crystal; space group; system; method; result; expt.
VLaLiAs2; Pmmm, no. 47; -; DFT (PBEsol); "length of lattice vector a 4.048 Å; cell length b 4.126 Å; c 5.731 Å; crystal density 6.014 g cm⁻³; nearest-neighbor distance averaged over all atoms 2.670 Å; shortest bond length from As to its first coordination sphere 2.533 Å"; -
MoNbCN; R3m, no. 160; -; DFT (PBE); "length of lattice vector a 3.136 Å; c 15.34 Å; crystal density 8.195 g cm⁻³; nearest-neighbor distance averaged over all atoms 2.145 Å; shortest bond length from N to its first coordination sphere 2.212 Å; distance from nitrogen to the furthest atom in its first coordination sphere 2.390 Å"; -
Mn2RbF6; Imma, no. 74; -; PBE+U; "length of lattice vector a 7.499 Å; cell length b 7.848 Å; c 10.44 Å"; -
β-iron monoboride; Pnma, no. 62; ferromagnetic; DFT (PBE); "length of lattice vector a 5.439 Å; cell length b 2.949 Å; c 4.004 Å; crystal density 6.893 g cm⁻³; nearest-neighbor distance averaged over all atoms 1.968 Å"; "FeB (Pnma): a = 5.505 Å (powder XRD, on the paper's own axes); FeB (orthorhombic, Pnma): density = 6.73 g/cm³ (theoretical density)"
Ca2CoVO6; Cm; -; PBE+U; "length of lattice vector a 10.01 Å; cell length b 5.307 Å; c 4.828 Å; conventional unit-cell parameter β 107.4 °"; -
InGa3Se4; P3m1; -; PBE+D3(BJ); "length of lattice vector a 3.832 Å; c 16.07 Å; crystal density 5.198 g cm⁻³; nearest-neighbor distance averaged over all atoms 2.513 Å; shortest bond length from Ga to its first coordination sphere 2.446 Å; distance from gallium to the furthest atom in its first coordination sphere 2.619 Å"; -
Sn2CdMgO4; Pm, no. 6; under 8 GPa pressure; PBE+D3(BJ); "length of lattice vector a 4.913 Å; cell length b 3.334 Å; c 7.197 Å; crystal density 6.229 g cm⁻³; nearest-neighbor distance averaged over all atoms 2.053 Å; shortest bond length from Cd to its first coordination sphere 2.170 Å"; -
Ta2S5; P2/m, no. 10; under 3 GPa pressure; DFT (PBEsol); "length of lattice vector a 4.811 Å; cell length b 4.692 Å; c 7.534 Å; crystal density 5.378 g cm⁻³; nearest-neighbor distance averaged over all atoms 2.351 Å"; -
rhombohedral KNbO3; R3m; -; DFT (PBE); "length of lattice vector a 5.735 Å; c 7.060 Å; crystal density 4.459 g cm⁻³; nearest-neighbor distance averaged over all atoms 2.071 Å"; KNbO3 (orthorhombic, Amm2): density = 4.617 g/cm³
Ru4CeP12; Im-3, no. 204; under 2 GPa pressure; DFT-LDA; "length of lattice vector a 7.941 Å; crystal density 6.074 g cm⁻³; nearest-neighbor distance averaged over all atoms 2.344 Å; shortest bond length from Ru to its first coordination sphere 2.311 Å; distance from ruthenium to the furthest atom in its first coordination sphere 2.311 Å; ΔV/V -1.036 %"; Ru4CeP12 (Im-3) at ambient pressure: a = 8.038 Å (X-ray diffraction)
MoW2N3; Imm2, no. 44; -1.2% biaxial strain parallel to (001); DFT (r2SCAN); "length of lattice vector a 2.826 Å; cell length b 17.07 Å; c 5.005 Å; crystal density 13.91 g cm⁻³; nearest-neighbor distance averaged over all atoms 2.155 Å; shortest bond length from W to its first coordination sphere 2.146 Å"; -
MoN (molybdenum mononitride); P63/mmc, no. 194; -; DFT (PBEsol); "length of lattice vector a 2.834 Å; c 11.30 Å; crystal density 9.290 g cm⁻³; nearest-neighbor distance averaged over all atoms 2.147 Å"; MoN (hexagonal): density = 9.2 g/cm³ (298 K)